DFT results

Formula & Symmetry & Case & Functional & Result & observed \\
\hline
CeIrSi2 & Cmcm, no. 63 & - & r2SCAN & density 8.70 g cm⁻³; decomposition energy ΔE_d (compound minus competing phases) 6 meV/atom; cohesive energy per atom 6.11 eV per atom; DOS at E_F 0.94 per eV per atom & - \\
Lu3O4Cl & P4/mmm, no. 123 & - & r2SCAN & heat of formation -3.43 eV per atom & - \\
KMn3AsTe2 & Immm, no. 71 & - & r2SCAN & magnetic moment per atom 0.00 μB per atom & - \\
CoF3 & C2/c & - & r2SCANh & theoretical min. direct gap 2.96 eV; density 4.03 g cm⁻³ & CoF3 (phase not stated): density = 3.88 g/cm³ (hexagonal crystals) \\
FeRuO4 & P2/c & - & r2SCAN & density 6.00 g cm⁻³; decomposition energy ΔE_d (compound minus competing phases) -36 meV/atom; cohesive energy per atom 5.06 eV per atom; DOS at E_F 0.02 per eV per atom & - \\
ScNiAs & R3m, no. 160 & pH: 7 & a Pourbaix diagram (r2SCAN, with tabulated energies of ions and oxides) & ΔG_pbx (pH 7, 1.23 V) 4.69 eV per atom; fraction of non-O, non-H atoms dissolved or released as gas at pH 7 and 1.23 V 33 %; Pilling–Bedworth ratio for the O-containing solids formed at pH 7 and 1.23 V 2.1 & - \\
In9Pb2Bi9 & R3m, no. 160 & - & r2SCAN & heat of formation -0.05 eV per atom & - \\
CsFe2F7 & Pmma, no. 51 & - & r2SCAN+U & magnetic moment per atom 0.00 μB per atom & - \\
MnCo4P & P4/nmm, no. 129 & - & r2SCAN & magnetic moment per atom 1.63 μB per atom & - \\
YBS3 & Pna2_1, no. 33 & - & HSEsol & theoretical min. direct gap 3.27 eV; density 3.51 g cm⁻³; decomposition energy ΔE_d (compound minus competing phases) 20 meV/atom & - \\
ThOF2 & P6_3/mmc, no. 194 & - & HSE06 & theoretical min. direct gap 7.15 eV & - \\
Y2PtAs2 & P6_3/mmc, no. 194 & - & r2SCAN & cell volume per atom 22.3 Å³ per atom & - \\
MnFeSiO4 & Ima2, no. 46 & - & r2SCAN+U & magnetic moment per atom 0.00 μB per atom & - \\
AgZn2InTe4 & I-42m, no. 121 & - & HSE06 & theoretical min. direct gap 1.46 eV; density 5.69 g cm⁻³; decomposition energy ΔE_d (compound minus competing phases) 9 meV/atom & - \\
CoNi2ZnAl2 & P4/mmm & - & r2SCAN & heat of formation -0.48 eV per atom & - \\
PtSnF6 & R-3, no. 148 & - & r2SCAN & density 6.19 g cm⁻³; cohesive energy per atom 3.79 eV per atom & - \\